Computed values

DFT-HSE06 gives CaCuSb (P63/mmc) a volume of 23.6 Å³/atom. In the lab, it shows a volume of 23.29 Å³/atom (diffraction). DFT-r2SCAN gives Fe$_3$Si (triiron silicide) (P6$_3$/mmc) a volume of 11.4 Å³/atom. Experimentally, Fe3Si (Fm-3m) has a volume of 11.34 Å³/atom (diffraction). DFT-PBEsol gives Ta6AuGa (Pm-3) a volume of 17.1 Å³/atom. DFT-PBE gives LiTi$_2$H$_5$ (P3m1) a volume of 8.0 Å³/atom. DFT-PBE predicts that LiBaAuSnAs (P4/nmm) has a volume of 24.6 Å³/atom. r2SCAN+D4 predicts that ScO(OH) (scandium oxyhydroxide) (Cmc2$_1$) has a volume of 10.5 Å³/atom. r2SCAN+rVV10 predicts that CaTlPbBi (Pmmm) has a volume of 29.3 Å³/atom. DFT-r2SCAN gives CoNiBeSi (P4/nmm) a volume of 9.7 Å³/atom.